Bi2PtCs2 (Cmcm)
functional: GGA-PBEsol
formation energy per atom: -0.36 eV per atom

CrTl2NaCl6 (P-3m1)
functional: r²SCAN
formation energy per atom: -1.53 eV per atom

Au4RhY5 (P4/mmm)
functional: PET-MAD-S 1.6 (machine-learned potential)
formation energy per atom: -0.92 eV per atom

VZr2Te6 (C2/m)
functional: r2SCAN+D3(BJ)
formation energy per atom: -0.83 eV per atom

HgTl2Br4 (C2/m)
functional: BEEF-vdW
remark: doubtful: it includes the strain energy of another functional's geometry
formation energy per atom: -0.85 eV per atom

Sn2Au3Pd4 (C2/m)
functional: optPBE-vdW
remark: doubtful: it includes the strain energy of another functional's geometry
formation energy per atom: -0.28 eV per atom

CuCeOTe (P4/nmm)
functional: optPBE-vdW
remark: doubtful: it includes the strain energy of another functional's geometry
formation energy per atom: -1.86 eV per atom

TlAg2NaSe2 (P-3m1)
functional: MS1
remark: doubtful: it includes the strain energy of another functional's geometry
formation energy per atom: -0.41 eV per atom

VRh (Cmmm)
functional: PET-OMat-S (machine-learned potential)
formation energy per atom: -0.37 eV per atom

CuCo2Zr2 (P4/mbm)
functional: r²SCAN
formation energy per atom: -0.11 eV per atom

ordered Cs0.25Li0.75Ta0.75Nb0.25S3 (R-3)
functional: r²SCAN
formation energy per atom: -1.14 eV per atom

SrAl4O7 (strontium dialuminate) (C2/c)
functional: r2SCAN+rVV10
formation energy per atom: -3.35 eV per atom

MoTi2Ge2Si4 (C222)
functional: HSE
remark: doubtful: it includes the strain energy of another functional's geometry
formation energy per atom: -0.48 eV per atom

PtSn2S4Se2 (Cm)
functional: rev-vdW-DF2
formation energy per atom: -0.46 eV per atom

HfTiGe4 (C2/m)
functional: r²SCAN
remark: doubtful: it includes the strain energy of another functional's geometry
formation energy per atom: -0.23 eV per atom

Cu3Ca2 (P-3m1)
functional: DFT-LDA
remark: doubtful: it includes the strain energy of another functional's geometry
formation energy per atom: -0.06 eV per atom

ordered InP0.2As0.8 (Imm2)
functional: HSE
formation energy per atom: -0.36 eV per atom

W2Co3Cu2Ni (C2)
functional: r²SCAN
formation energy per atom: 0.22 eV per atom

Na4Lu4SeS7 (R3m)
functional: r²SCAN
formation energy per atom: -2.09 eV per atom

Ba3As2S8 (P-3m1)
functional: GGA-PBEsol
formation energy per atom: -1.12 eV per atom

Al4RhLa2Ge2 (I4/mmm)
functional: GGA-PBEsol
formation energy per atom: -0.78 eV per atom

CoTi (Cmcm)
functional: r2SCAN+rVV10
formation energy per atom: -0.31 eV per atom
experiment: CoTi (Pm-3m): formation enthalpy = -82.6 kJ/mol, or -0.428 eV/atom (298 K, direct synthesis calorimetry)

CaBi2O4 (C2/m)
functional: GGA-PBEsol
formation energy per atom: -1.81 eV per atom

Ga3MnY2 (P63/mmc)
functional: TM
remark: doubtful: it includes the strain energy of another functional's geometry
formation energy per atom: -0.58 eV per atom

Cu8Au2Si (C2/m)
functional: r2SCAN+SOC
remark: doubtful: it includes the strain energy of another functional's geometry
formation energy per atom: -0.04 eV per atom

GaAlRu (Fdd2)
functional: PET-OMat-S+D3(BJ) (machine-learned potential)
formation energy per atom: -0.56 eV per atom

ordered In0.8Ga0.2As0.2Sb0.8 (Imm2)
functional: BEEF-vdW
remark: doubtful: it includes the strain energy of another functional's geometry
formation energy per atom: -0.11 eV per atom

AgLiSb2O4 (Pm)
functional: SevenNet-l3i5 (machine-learned potential)
remark: doubtful: it relaxed to a cell whose proportions differ from the given one's by over 8%
formation energy per atom: -1.19 eV per atom

Ru5TaTi4 (P4/mmm)
functional: r²SCAN
formation energy per atom: -0.76 eV per atom

Al2Rh2Ca (P4/nmm)
functional: PET-MAD-S 1.6 (machine-learned potential)
formation energy per atom: -0.82 eV per atom

ordered HfZr5Al0.5Ga0.5Sb2 (Imm2)
functional: PET-OMAD-S (machine-learned potential)
formation energy per atom: -0.63 eV per atom

ZrAg2Sr2S5 (C2/m)
functional: r²SCAN
formation energy per atom: -1.59 eV per atom